DFT results

According to PBEsol, Ir2CuZn (space group P4mm) (+1.5% uniaxial strain along [100], other dimensions held) (remark: without LO-TO splitting) has a highest Γ-point phonon frequency of 220 cm^-1. At the BLYP level, lithium peroxide (space group P4₂/mnm, no. 136) (-1.6% uniaxial strain along [100]) (remark: without LO-TO splitting) shows a highest Γ-point phonon frequency of 811 cm^-1. As measured, unstrained LiO (P63/mmc) has a highest zone-centre phonon of 790 cm⁻¹ (powder, Raman). According to PET-OMat-S (machine-learned potential), D022-Mn3Ga (space group I4/mmm) (+1% uniaxial strain along [001]) (remark: without LO-TO splitting) has a highest Γ-point phonon frequency of 260 cm^-1. At the PET-MAD-S 1.6 (machine-learned potential) level, monoclinic hafnium molybdate (space group C2/c, no. 15) (-2% biaxial strain in the (001) plane) (remark: without LO-TO splitting) shows a highest Γ-point phonon frequency of 984 cm^-1. At the r2SCAN level, Mg2AgZn2Hg (space group C2/m) (+1.5% biaxial strain in the (001) plane) (remark: without LO-TO splitting) shows a highest Γ-point phonon frequency of 240 cm^-1. According to r2SCAN, the Ta-Nb-Mn compound TaNb₂Mn (space group Immm, no. 71) (remark: without LO-TO splitting) has a highest Γ-point phonon frequency of 276 cm^-1. According to r2SCAN, ordered PbS₀.₆Se₀.₄ (space group C2/m, no. 12) (remark: without LO-TO splitting) has a highest Γ-point phonon frequency of 203 cm^-1. At the PET-OMat-S (machine-learned potential) level, the Co-Ni-Sn compound Co₂NiSn₃ (space group C2/m, no. 12) (on the lattice of Co2NiAl3) (remark: without LO-TO splitting) shows a highest Γ-point phonon frequency of 357 cm^-1. At the rev-vdW-DF2 level, the Zr-Pt-Ga compound ZrPtGa (space group P6₃/mmc, no. 194) (remark: without LO-TO splitting) shows a highest Γ-point phonon frequency of 252 cm^-1. According to PBEsol, Al₂BaO₉Sr₂Zr (space group P3̄m1, no. 164) (remark: without LO-TO splitting) has a highest Γ-point phonon frequency of 767 cm^-1. According to r2SCAN+D3(BJ), SiN2 (space group Pa-3) (+1.5% uniaxial strain along [110], other dimensions held) (remark: without LO-TO splitting) has a highest Γ-point phonon frequency of 1021 cm^-1. At the SevenNet-0 (machine-learned potential) level, Cd₂Li₂PSb (space group R3m, no. 160) (remark: without LO-TO splitting) shows a highest Γ-point phonon frequency of 279 cm^-1. At the HISS level, Rb2TeS2 (space group Cmc21) (remark: without LO-TO splitting) shows a highest Γ-point phonon frequency of 375 cm^-1. According to PET-OMAD-S (machine-learned potential), the Sr-Mg-Cu-Zn compound SrMgCu₂Zn₂ (space group P3̄m1, no. 164) (remark: without LO-TO splitting) has a highest Γ-point phonon frequency of 251 cm^-1. According to HSE06, CGeSc₂ (space group R3m, no. 160) (remark: without LO-TO splitting) has a highest Γ-point phonon frequency of 565 cm^-1. According to MACE-MPA-0 (machine-learned potential), Ag₂GeHgTe₄ (space group I4̄, no. 82) (-1.5% biaxial strain in the (001) plane) (remark: without LO-TO splitting) has a highest Γ-point phonon frequency of 174 cm^-1.